DFT results

monoclinic Cu2AlGaCl8 in C2, no. 5 was studied in optB88-vdW (remark: doubtful: it relaxed to a cell whose proportions differ from the given one's by over 8%), where its computed band gap equals 2.0 eV.
Within HSEsol, trigonal ordered Mg0.5Hg0.5Te in P3m1, no. 156 is found to have a computed band gap of 0.9 eV.
monoclinic ZnCd2C3N6 in C2/m, no. 12 (biaxially strained by +1% in the (010) plane) was studied in optB88-vdW, where its computed band gap equals 2.1 eV.
orthorhombic Hf2CN in Pmma, no. 51 (constrained to the Nb2CN lattice) was studied in r2SCAN+SOC, where its computed band gap equals 0.0 eV.
trigonal Ti3Se5Te in P3m1, no. 156 (constrained to the Zr3Se5Te lattice) was studied in HSE06+D3(BJ), where its computed band gap equals 0.0 eV.
monoclinic Rb2I2BrCl in Cm, no. 8 was studied in HISS, where its computed band gap equals 3.5 eV.
Within mBJ, monoclinic ScGaAl2N4 in Pm, no. 6 (at p = 4 GPa) is found to have a computed band gap of 4.3 eV.
Within r2SCAN meta-GGA, hexagonal BaCdSe2 in P6_3/mmc, no. 194 is found to have a computed band gap of 1.6 eV.
monoclinic PdSe5 in P2/m, no. 10 was studied in HSE06 hybrid DFT, where its computed band gap equals 0.0 eV.
Within rev-vdW-DF2, rhombohedral ordered Sn0.2Si0.3Ge0.5 in R3m, no. 160 is found to have a computed band gap of 0.0 eV.
Within HSE06 hybrid DFT, orthorhombic Ag2PS3 in Imm2, no. 44 (constrained to the Ag2AsS3 lattice) (remark: doubtful: it relaxed to a cell whose proportions differ from the given one's by over 8%) is found to have a computed band gap of 0.0 eV.
Within HSE12, tetragonal CaN2 in I4/mmm, no. 139 (constrained to the SrN2 lattice) is found to have a computed band gap of 0.0 eV.
Within DFT-LDA, tetragonal Co4Al3Si in P4/mmm, no. 123 is found to have a computed band gap of 0.0 eV.
orthorhombic ordered Mg0.25Cd0.75Te in Amm2, no. 38 was studied in DFT-LDA, where its computed band gap equals 0.8 eV.
Within HSE06 hybrid DFT, K3CuO2 in Ibam is found to have a computed band gap of 3.0 eV.
Ti4WCu3 in P4/mmm (on the lattice of Ti4WZn3) was studied in DFT-LDA, where its computed band gap equals 0.0 eV.
tetragonal AgCuZnSiSe4 in I-4, no. 82 (biaxially strained by +0.5% in the (100) plane) was studied in HSE12, where its computed band gap equals 1.8 eV.
Within HSE06 hybrid DFT, Li2PtH6 in Fm-3m (+2.4% biaxial strain in the (001) plane) is found to have a computed band gap of 3.9 eV.
Within DD-r2SCANH, triclinic H2AlCl5 in P1, no. 1 is found to have a computed band gap of 9.2 eV.
Experimentally, ZnSiAs2 (I-42d) has a band gap of 1.7 eV. Within DFT (PBEsol), chalcopyrite ZnSiAs2 is found to have a computed band gap of 1.0 eV.
Experiment gives unstrained B2S3 (phase not stated) a band gap of 3.7 eV. Within HSE06 hybrid DFT, orthorhombic B2S3 in Cmc2_1, no. 36 (+0.5% uniaxial deformation along [100]) is found to have a computed band gap of 3.1 eV.
Within PBE0-1/3+SOC, monoclinic Rb2NaLiZn2O4 in Cm, no. 8 is found to have a computed band gap of 4.8 eV.
Within HISS, rhombohedral BiInSe2 in R3m, no. 160 (constrained to the YInSe2 lattice) is found to have a computed band gap of 0.6 eV.
Within revM11, SnSi3 in P-4m2 (-1.5% uniaxial strain along [100]) is found to have a computed band gap of 4.2 eV.
Within MVS, tetragonal La3YSc4Sb4 in I4mm, no. 107 (applied [001]–[100] shear of +3.6%) is found to have a computed band gap of 0.0 eV.
In the lab, unstrained TiSi2 (face-centred orthorhombic, Fddd) shows a band gap of 0 eV (a metal, no gap). Within HSE06 hybrid DFT, C54-TiSi2 (biaxially strained by -0.8% in the (100) plane) is found to have a computed band gap of 0.0 eV.
Measurements on unstrained PbSnS2 (Pnma) find an optical gap of 1.05 eV. rhombohedral PbSnS2 in R-3m, no. 166 (biaxially strained by +1% in the (0001) plane) was studied in r2SCAN0 (remark: doubtful), where its computed band gap equals 0.7 eV.
Within HSE06 hybrid DFT, monoclinic CaGeCl4 in C2/m, no. 12 is found to have a computed band gap of 3.9 eV.
monoclinic Hg2InAlBr4 in Cm, no. 8 was studied in r2SCAN meta-GGA, where its computed band gap equals 1.7 eV.
tetragonal HfZrTi2P2 in I4mm, no. 107 was studied in r2SCAN meta-GGA, where its computed band gap equals 0.0 eV.
tetragonal Al3B2As5 in I-4m2, no. 119 was studied in DD-r2SCANH, where its computed band gap equals 1.4 eV.
Within HSEsol, tetragonal PbCd4Se5 in I-4, no. 82 is found to have a computed band gap of 2.0 eV.